Computed values

## helvite (Be$_{3}$Mn$_{4}$Si$_{3}$O$_{12}$S)
r²SCAN+rVV10 results
remark: in its own antiferromagnetic order
magnetization M: 0.00 μB per atom

## GdB6 in Pm-3m
DFT (PBE) results
remark: in its own antiferromagnetic order
magnetization M: 0.00 μB per atom

## BaV$_{6}$O$_{11}$ in P6$_{3}$/mmc
r²SCAN+rVV10 results
magnetization M: 0.56 μB per atom

## FeSi2 in Cmce
hybrid DFT (HSE06) results
magnetization M: 0.00 μB per atom

## A15 Nb$_{3}$Pb
r²SCANh results
magnetization M: 0.18 μB per atom

## LuFe$_{2}$O$_{4}$ in R$\bar{3}$m
r²SCANh results
remark: in its own antiferromagnetic order
magnetization M: 0.00 μB per atom
lab value: net moment = 0.414 μB/atom (a saturated moment, from the magnetisation)

## PbTaSe$_{2}$ in P$\bar{6}$m2
HSEsol results
magnetization M: 0.05 μB per atom

## B2 LuIr in Pm$\bar{3}$m
BLYP results
magnetization M: 0.00 μB per atom

## red bronze KMo3O9 in C2/m
r²SCAN0 results
magnetization M: 0.00 μB per atom

## MgCu2-type HfMo$_{2}$
HSE06+D3 results
magnetization M: 0.00 μB per atom

## Ce2O3 in P-3m1
r²SCAN+rVV10 results
remark: in its own antiferromagnetic order
magnetization M: 0.00 μB per atom

## C15 LaPt2 in Fd-3m
r²SCAN+D4 results
magnetization M: 0.00 μB per atom